trigonal S2Se2SnTi (P3m1, no. 156)
functional: rVV10
unit-cell edge length a: 3.687 Å
cell length c: 11.90 Å
crystallographic density D_x: 4.606 g/cm^3
mean NN distance: 2.587 Å
shortest Ti–X distance (X in the first shell): 2.471 Å
distance from titanium to the furthest atom in its first coordination sphere: 2.641 Å

orthorhombic AlAs2In2Sb (Imm2, no. 44)
functional: DFT (PBEsol)
unit-cell edge length a: 4.300 Å
cell length b: 4.330 Å
cell length c: 18.27 Å
crystallographic density D_x: 5.156 g/cm^3
mean NN distance: 2.598 Å
shortest Sb–X distance (X in the first shell): 2.644 Å

tetragonal NbO6Sr2V (P4/mmm, no. 123)
functional: DFT (PBE)
unit-cell edge length a: 5.639 Å
cell length c: 3.985 Å
crystallographic density D_x: 5.440 g/cm^3
mean NN distance: 2.151 Å

tetragonal AlIn2Sb3 (I-4m2, no. 119), -0.5% isotropic strain within the (001) plane
functional: r2SCAN meta-GGA
unit-cell edge length a: 4.524 Å
cell length c: 19.37 Å
crystallographic density D_x: 5.209 g/cm^3
mean NN distance: 2.758 Å
shortest Al–X distance (X in the first shell): 2.701 Å
distance from aluminum to the furthest atom in its first coordination sphere: 2.701 Å

trigonal AuCl3In2 (P-3m1, no. 164)
functional: DFT (PBEsol)
unit-cell edge length a: 4.220 Å
cell length c: 10.18 Å
crystallographic density D_x: 5.639 g/cm^3
mean NN distance: 2.919 Å

rhombohedral C6Fe3Lu4 (R-3m, no. 166)
functional: DFT (PBE)
unit-cell edge length a: 5.383 Å
cell length c: 21.00 Å

BaCoFeAs2 (I-4m2), +2% biaxial strain in the (001) plane
functional: DFT (PBEsol)
unit-cell edge length a: 3.941 Å
cell length c: 12.42 Å
crystallographic density D_x: 6.919 g/cm^3
mean NN distance: 2.525 Å
shortest Ba–X distance (X in the first shell): 3.368 Å
distance from barium to the furthest atom in its first coordination sphere: 3.941 Å

Ge (Ia-3), -3% biaxial strain in the (111) plane
functional: DFT (PBEsol)
unit-cell edge length a: 6.864 Å
crystallographic density D_x: 5.978 g/cm^3
mean NN distance: 2.449 Å
shortest Ge–X distance (X in the first shell): 2.446 Å
distance from germanium to the furthest atom in its first coordination sphere: 2.480 Å
strain perpendicular to the (111) plane: 2.206 %
expt.: Ge (δ, cubic, Ia-3): density 5846 kg/m³ (metastable, decompressed from high pressure); unstrained Ge (Ia-3): a = 6.932 Å